PBEsol gives TaVN2 [P-6m2] an a of 2.840 angstrom and a lattice constant c of 5.494 angstrom. r2SCAN predicts that epsilon-Cu3Sn [Pmmn] has an a of 4.287 angstrom, a unit-cell edge length b of 5.484 angstrom, a lattice constant c of 4.786 angstrom, a mass per unit volume of 9.129 g/cm^3, a nearest-neighbor distance averaged over all atoms of 2.611 angstrom and a shortest interatomic distance of 2.580 angstrom. In experiments on Cu3Sn (Pmmn), a = 4.32, b = 5.49, c = 4.74 Å (diffraction, on the paper's own axes) and the density is 8.9 g/cm³ (orthorhombic Cu3Ti type). r2SCAN gives Mg2ZnSTe2 [P3m1] an a of 4.296 angstrom and a lattice constant c of 10.69 angstrom. PBEsol gives SrTiO3 [P63/mmc] an a of 5.549 angstrom and a lattice constant c of 13.69 angstrom. PBEsol predicts that a substitutional Ge impurity at the Al site (next to 5 Al and 6 Cu) in triclinic AlCu [P1̄] (1/15 substitution) has an a of 4.061 angstrom, a unit-cell edge length b of 6.333 angstrom, a lattice constant c of 6.314 angstrom, a ⟨d⟩ from the doped site to its 11 NNs of 2.728 angstrom and a per-atom volume change ΔV/V0 of 0.375 %. PBEsol predicts that monoclinic Cd₃Zn₂S₃Se₂ [Cm] has an a of 13.36 angstrom, a unit-cell edge length b of 4.045 angstrom and a lattice constant c of 9.985 angstrom. PBE gives C11b tungsten silicide an a of 3.229 angstrom, a lattice constant c of 7.868 angstrom, a mass per unit volume of 9.720 g/cm^3, a nearest-neighbor distance averaged over all atoms of 2.612 angstrom and a shortest interatomic distance of 2.604 angstrom. Measurements on it find a = 3.212, c = 7.835 Å (MoSi2 type) and a density of 9.86 g/cm³. PBEsol predicts that a substitutional La impurity at the Ba site in orthorhombic barium dichloride (25% La substitution) has an a of 7.894 angstrom, a unit-cell edge length b of 4.412 angstrom, a lattice constant c of 9.378 angstrom, a ⟨d⟩ from the doped site to its 9 NNs of 3.143 angstrom and a per-atom volume change ΔV/V0 of -4.117 %. PBEsol gives a substitutional Al impurity at the Co site in rhombohedral Co₃PdGeSi₃ [R3] (16.7% Al substitution) an a of 6.452 angstrom, a lattice constant c of 8.202 angstrom, a ⟨d⟩ from the doped site to its 13 NNs of 2.650 angstrom and a per-atom volume change ΔV/V0 of 4.931 %. PBE gives TaNbN2 [Pmc21] an a of 3.203 angstrom, a unit-cell edge length b of 5.726 angstrom, a lattice constant c of 5.679 angstrom, a mass per unit volume of 9.624 g/cm^3, a nearest-neighbor distance averaged over all atoms of 2.054 angstrom and a shortest interatomic distance of 2.018 angstrom. LDA gives a two-dimensional (2D) nanosheet of Pt₃SSe₅ an a of 3.638 angstrom, a unit-cell edge length b of 18.91 angstrom and a thickness between the outermost atoms of 2.696 angstrom. PBEsol predicts that a slab model of the (001) surface of nickelous oxide (thickness t ≈ 10 Å) (remark: doubtful) has an a of 2.897 angstrom, a nearest-neighbor distance averaged over all atoms of 1.970 angstrom and a thickness between the outermost atoms of 8.489 angstrom. PBE gives cubic GeCo [Pm3̄m] an a of 2.928 angstrom, a mass per unit volume of 8.700 g/cm^3, a nearest-neighbor distance averaged over all atoms of 2.536 angstrom and a shortest interatomic distance of 2.536 angstrom. In the lab, GeCo (Ni3Sn4 type, C2/m) shows a density of 8.24 g/cm³ (pycnometric). PBE gives orthorhombic PdNiZn₂ [Pmmm] an a of 2.838 angstrom, a unit-cell edge length b of 3.301 angstrom and a lattice constant c of 5.670 angstrom. PBE+D3(BJ) predicts that In4Se3S [P3m1] has an a of 3.982 angstrom and a lattice constant c of 16.56 angstrom. PBE predicts that a substitutional Ag impurity at the Zn site (next to 4 S) in trigonal Cd₃Zn₃S₄Se₂ [P3m1] (1/9 substitution) has an a of 4.090 angstrom, a lattice constant c of 20.21 angstrom, a ⟨d⟩ from the doped site to its 4 NNs of 2.570 angstrom and a per-atom volume change ΔV/V0 of 0.633 %. PBE+D3(BJ) gives a substitutional Zn impurity at the Ga site (next to 1 Ga and 3 Te) in hexagonal Ga₂TeSe [P6₃mc] (1/16 substitution) an a of 3.938 angstrom, a lattice constant c of 16.18 angstrom, a ⟨d⟩ from the doped site to its 4 NNs of 2.556 angstrom and a per-atom volume change ΔV/V0 of -1.392 %. PBEsol gives IrCu2Al3 [Cmmm] an a of 4.205 angstrom, a unit-cell edge length b of 12.55 angstrom and a lattice constant c of 2.972 angstrom. PBE gives tetragonal Hf₂CN [P4/mmm] an a of 3.247 angstrom, a lattice constant c of 4.589 angstrom, a mass per unit volume of 13.15 g/cm^3, a nearest-neighbor distance averaged over all atoms of 2.295 angstrom and a shortest interatomic distance of 2.295 angstrom. PBEsol gives a substitutional Rb impurity at the Ba site in cubic barium metastannate [Pm3̄m] (1/7 substitution) an a of 4.129 angstrom, a ⟨d⟩ from the doped site to its 12 NNs of 2.996 angstrom and a per-atom volume change ΔV/V0 of 0.282 %. PBE+D3(BJ) predicts that a substitutional As impurity at the S site (site 3 of 3) in trigonal W₂S₃Te [P3m1] (1/12 substitution) has an a of 3.250 angstrom, a lattice constant c of 12.39 angstrom, a ⟨d⟩ from the doped site to its 3 NNs of 2.551 angstrom and a per-atom volume change ΔV/V0 of -0.040 %. PBE gives a two-dimensional (2D) nanosheet of Pb₄SeS₃ an a of 3.971 angstrom, a nearest-neighbor distance averaged over all atoms of 2.707 angstrom, a thickness between the outermost atoms of 1.615 angstrom, an average distance between Se and its 3 nearest neighbours of 2.810 angstrom and an average distance between S and its 3 nearest neighbours of 2.695 angstrom. PBEsol predicts that a substitutional Ga impurity at the Ge site in monoclinic GeSi₂O₆ [C2] (1/4 substitution) has an a of 8.768 angstrom, a unit-cell edge length b of 4.936 angstrom, a lattice constant c of 5.523 angstrom, a ⟨d⟩ from the doped site to its 4 NNs of 1.818 angstrom and a per-atom volume change ΔV/V0 of 1.634 %. PBE+D3(BJ) predicts that hexagonal WVS₄ [P6̄m2] has an a of 3.149 angstrom and a lattice constant c of 11.85 angstrom. PBEsol predicts that a substitutional Se impurity at the Br site in trigonal LiCrPBr [P3m1] (1/9 substitution) has an a of 3.532 angstrom, a lattice constant c of 6.374 angstrom, a ⟨d⟩ from the doped site to its 6 NNs of 2.623 angstrom and a per-atom volume change ΔV/V0 of -0.886 %. PBEsol gives a sheet of MoWSeTe3 an a of 3.384 angstrom, a unit-cell edge length b of 6.099 angstrom, a nearest-neighbor distance averaged over all atoms of 2.666 angstrom, a thickness between the outermost atoms of 4.141 angstrom, an average distance between W and its 8 nearest neighbours of 2.744 angstrom and an average distance between Mo and its 8 nearest neighbours of 2.717 angstrom. PBE predicts that tetragonal gallium monophosphide [I4̄m2] (with +2.4% equibiaxial strain applied parallel to (001)) has an a of 3.985 angstrom and a lattice constant c of 5.392 angstrom. PBE predicts that a substitutional Ag impurity at the Al site in rhombohedral TaAlCSi [R3m] (25% Ag substitution) has an a of 3.093 angstrom, a lattice constant c of 19.91 angstrom, a ⟨d⟩ from the doped site to its 3 NNs of 2.371 angstrom and a per-atom volume change ΔV/V0 of 3.158 %. PBE predicts that a substitutional Sb impurity at the Ir site (site 2 of 2) in orthorhombic RuIr₃O₈ [Cmmm] (1/6 substitution) has an a of 6.442 angstrom, a unit-cell edge length b of 6.472 angstrom, a lattice constant c of 6.369 angstrom, a ⟨d⟩ from the doped site to its 6 NNs of 2.032 angstrom and a per-atom volume change ΔV/V0 of 1.699 %. PBEsol gives GaAlSe3 [Cm] an a of 16.15 angstrom, a unit-cell edge length b of 3.807 angstrom, a lattice constant c of 7.384 angstrom, a mass per unit volume of 5.010 g/cm^3, a nearest-neighbor distance averaged over all atoms of 2.445 angstrom and a β angle of the conventional unit cell of 103.1 deg. r2SCAN gives a substitutional Cd impurity at the Ga site in hexagonal Au₂InGa₂ [P6₃/mmc] (8.33% Cd substitution) an a of 4.240 angstrom, a lattice constant c of 13.08 angstrom, a ⟨d⟩ from the doped site to its 7 NNs of 2.861 angstrom and a per-atom volume change ΔV/V0 of 0.763 %. PBEsol gives a substitutional O impurity at the N site (next to 1 Al and 3 Sc) in trigonal ScAlN₂ [P3m1] (1/18 substitution) an a of 3.323 angstrom, a lattice constant c of 5.113 angstrom, a ⟨d⟩ from the doped site to its 4 NNs of 1.999 angstrom and a per-atom volume change ΔV/V0 of -0.067 %.